{"compound": "PdGeS3", "space_group": "C2/m", "method": "HSE", "calculated least direct gap [eV]": 2.53}
{"compound": "rhombohedral perovskite LaGaO3", "method": "HSE", "calculated least direct gap [eV]": 5.62, "density [g/cm³]": 7.26, "energy above competing phases [meV/atom]": 12, "experimental value": "LaGaO3 (orthorhombic perovskite, Pnma): band gap 4.4 eV; LaGaO3 (perovskite, Pnma): density 7.208 g/cm³ (from unit-cell volume)"}
{"compound": "KNa2PO4", "space_group": "P-1", "method": "HSE", "calculated least direct gap [eV]": 6.23}
{"compound": "thallium gold sulfide (TlAu3S2)", "space_group": "P-3m1", "method": "HSE", "calculated least direct gap [eV]": 1.76}
{"compound": "half-Heusler ScNiBi", "method": "r2SCAN+rVV10", "calculated least direct gap [eV]": 1.16}
{"compound": "delafossite AgScO2", "space_group": "R-3m", "method": "HSE", "calculated least direct gap [eV]": 4.16}
{"compound": "CuGaBr2Cl2", "space_group": "C2", "method": "HSE", "calculated least direct gap [eV]": 3.60}
{"compound": "calcium titanium oxide (Ca2TiO4)", "space_group": "Pbam", "method": "HSE", "calculated least direct gap [eV]": 4.41, "density [g/cm³]": 3.77, "energy above competing phases [meV/atom]": 73}
{"compound": "Sr2SiSe4", "space_group": "P2_1", "method": "HSE", "calculated least direct gap [eV]": 3.36}
{"compound": "ordered Cs1.5Rb0.5O", "space_group": "R-3m", "method": "HSE", "calculated least direct gap [eV]": 2.15}
{"compound": "Na5TaSi2O9", "space_group": "P4mm", "method": "r²SCAN", "calculated least direct gap [eV]": 3.19}
{"compound": "Cs2TeI2Cl4", "space_group": "I4/mmm", "method": "HSE", "calculated least direct gap [eV]": 2.45}
{"compound": "CuI", "space_group": "P-3m1", "method": "HSE06+D3", "calculated least direct gap [eV]": 2.96, "density [g/cm³]": 6.25, "energy above competing phases [meV/atom]": 7, "experimental value": "CuI (marshite, F-43m): density 5.63 g/cm³; CuI (zincblende, F-43m): band gap 3.1 eV"}
{"compound": "rubidium niobium molybdenum oxide (RbNbMoO6)", "space_group": "R3m", "method": "HSE", "calculated least direct gap [eV]": 3.43}
{"compound": "RbW2SbO8", "space_group": "Cc", "method": "r2SCAN+rVV10", "calculated least direct gap [eV]": 2.64}
{"compound": "NiAs-type MnSe", "space_group": "P6_3/mmc", "method": "HSE", "calculated least direct gap [eV]": 2.63, "experimental value": "MnSe (F-43m): band gap 3.4 eV (film)"}